Within DD-RSH-CAM, C4H4As8 (P21/c) is found to have a computed band gap of 0.76 eV.
trigonal GaAl5P5N (P3m1) was studied in r2SCAN, where its volume per atom equals 18.7 Å³/atom.
Within HSE06+D3, monoclinic C5FeO5 (C2/c) ((100) in-plane biaxial strain of +2.4%, no out-of-plane cell relaxation) is found to have a computed band gap of 4.93 eV.
Within GW (G₀W₀@HSE06), Au2MgSiS3Se (Cm) is found to have a computed band gap of 2.35 eV.
Within HSE06, orthorhombic Bi2TeO6 (Cmce) (under 6 GPa pressure) is found to have a computed direct band gap of 2.989 eV and a median optical excitation energy of 8.520 eV.
Measurements on unstrained WCo3 (P63/mmc) find a volume of 11.69 Å³/atom (diffraction). χ-WCo3 (+1.6% biaxial strain parallel to (10-10)) was studied in PBEsol, where its volume per atom equals 11.4 Å³/atom.
tetragonal AgCuCdSiS4 (I-4) was studied in evGW0@r2SCAN, where its computed band gap equals 1.82 eV.
Within r2SCAN0, orthorhombic In7AlSb8 (Amm2) (-1% uniaxial strain parallel to [010]) is found to have a computed band gap of 1.50 eV.
hexagonal K2AgAuSe2 (P-6m2) was studied in MACE-MPA-0 (machine-learned potential), where its lowest optical-branch frequency at the BZ center (negative for an imaginary mode) equals 30.86 cm⁻¹.
Within vdW-DF-C09, TaNbNi3 (P4mm) (remark: doubtful: it includes the strain energy of another functional's geometry) is found to have a formation energy from the elements of -0.27 eV atom⁻¹.
monoclinic TaV3Co4Si4 (Pm) was studied in PBEsol, where its formation energy from the elements equals -0.69 eV atom⁻¹.
tetragonal MnCoPd2Ni8 (I4mm) was studied in PBEsol, where its magnetic moment per atom equals 0.88 μB/atom.
tetragonal Ba2SnTiO6 (P4/mmm) (initial space group P4/mmm) was studied in LDA, where its volume per atom equals 13.0 Å³/atom.
Within DSH, monoclinic ScAg2GaS4 (C2) (ordered, space group I-4) is found to have a computed band gap of 3.48 eV.
Within r2SCAN+rVV10, orthorhombic Ag5In2 (Cccm) is found to have a near-Fermi-level density of states (DOS, window half-width ≈ 0.4 eV) of 0.299 states/eV per atom.
Within PET-MAD-S 1.6 (machine-learned potential), rhombohedral Cu6Ge (R-3m) is found to have a C11 of 229.8 GPa, a C12 of 103.2 GPa, a C13 of 70.05 GPa, a C33 of 248.3 GPa and a C44 of 26.72 GPa.
Within PBEsol+DMFT, CaCuBr6 (R-3) is found to have a computed band gap of 0.00 eV.
Within HSE06, trigonal LuScSe2 (P-3m1) (remark: doubtful: it includes the strain energy of another functional's geometry) is found to have a formation energy from the elements of -1.76 eV atom⁻¹.
orthorhombic Nb3MoSi2 (Fmm2) was studied in PBEsol, where its volume per atom equals 15.5 Å³/atom.
trigonal CsPtO6I (P312) was studied in TM, where its formation energy from the elements equals -0.85 eV atom⁻¹.
Co3CuSe4S4 (C2/m) was studied in PBEsol+DMFT, where its largest persistent d-electron local moment in the paramagnet equals 0.219 μ_B, its maximum instantaneous local moment of a d shell equals 1.371 μ_B and its QP mass enhancement equals 1.184.
Within PBEsol, YAlO2S (P4mm) is found to have a B0 of 125 GPa.
orthorhombic NiAg (Pmma) (ISPIN = 1) was studied in HSE06, where its near-Fermi-level density of states (DOS, window half-width ≈ 0.4 eV) equals 0.537 states/eV per atom.
Within PET-OMAD-S (machine-learned potential), Hg3Cu7 (C2/m) (+3% uniaxial strain along [001], other dimensions held) is found to have a ΔE vs. the undeformed cell of 6.315 meV atom⁻¹ and a uniaxial stress σ (positive in tension) of 4.510 GPa.